When N1 O1 Sc1 V1 (P4/mmm, #123) is calculated with PBEsol, the mean atomic volume is 10.1 A^3/atom.
We ran PBEsol+SOC on Br1 Cr1 I2 (Cmcm, #63) (remark: not the ground state; doubtful: it includes the strain energy of another functional's geometry) and found that its relative energy E_rel (reference: Ama2 structure) is -3.29 meV per atom.
When BiAlF6 (R-3) is calculated with SevenNet-0 (machine-learned potential), the compression modulus is 20 GPa.
We ran r2SCAN+D3(BJ) on C4H12Br6O4Ta2 (P-1, #2) ((001) biaxial strain, ε = -1.5%) and found that its mean atomic volume is 14.3 A^3/atom. Experimentally, unstrained C4H12Br6O4Ta2 (P-1) has a volume of 14.38 Å³/atom (100 K, diffraction).
We ran AM05 on Ag1 Cu2 (Cmcm, #63) (shear strain of +1.5% between the [100] and [010] directions) and found that its mean density of states in a window of roughly ±0.2 eV centred on EF is 0.301 states/eV per atom.
We ran TM on Mn1 O4 (P2/m, #10) (spins antiparallel between neighbouring (010) planes) (remark: doubtful: it includes the strain energy of another functional's geometry) and found that its total energy relative to the ferromagnetically initialized calculation is 189.6 meV per Mn atom.
We ran PBEsol on Fe1 O4 Rb2 (Cmcm, #63) (spin-polarized, FM) and found that its ΔEf is -1.45 eV atom⁻¹.
We ran r2SCAN on Ba2BiVN4 (P4mm) (at 16 GPa) and found that its mean atomic volume is 15.8 A^3/atom.